Computed values

Ti3ZrC4 (space group No. 187) by HSE (remark: doubtful: it includes the strain energy of another functional's geometry) => energy of formation -0.8 eV/atom
Hf2NbAu (space group No. 123) by LDA (VWN) => density of states within about 0.4 eV of the Fermi level 1.002 states/eV per atom
1T-titanium disulphide (space group No. 164), +3.6% shear deformation between [1-100] and [11-20] by r²SCAN+rVV10 => computed band gap 0.0 eV; vs measured: unstrained TiS2 (C6 (CdI2 type), P-3m1): optical gap 0.7 eV (298 K, near-stoichiometric, slightly Ti-rich)
GeSi3 (space group No. 10), -0.5% (010) biaxial strain by optB88-vdW (remark: without LO-TO splitting) => top optical phonon 493 cm-1; vs measured: Si0.75Ge0.25 (diamond-type random alloy, Fd-3m): highest zone-centre phonon 502 cm⁻¹ (film, 300 K, Raman scattering)
Mo2GaC (space group No. 187) by HSE => energy of formation -0.1 eV/atom
Sr6Te5Se (space group No. 12) by r²SCAN => mean electronic relative permittivity 5.232, long-wavelength refractive index (mean over directions) 2.287
Ge4C (space group No. 160) by HSE12 => volume 18 Å³/atom
Al6P2AsSb3 (space group No. 156), +1.5% (11-20) biaxial strain by r²SCAN (remark: without LO-TO splitting) => top optical phonon 426 cm-1
GeHfO3 (space group No. 160) by PET-OMAD-S (machine-learned potential) => bulk modulus 126 GPa
Ti2ZrNi (space group No. 123) by HSE => bulk modulus 129 GPa
V3S5Se (space group P3m1), on the lattice of Mo3S5Se by r²SCAN+D3(BJ)-ATM => net moment 0.3 μB/atom
Rb2MgI4 (space group I4/mmm) by LAK => energy of formation -1.6 eV/atom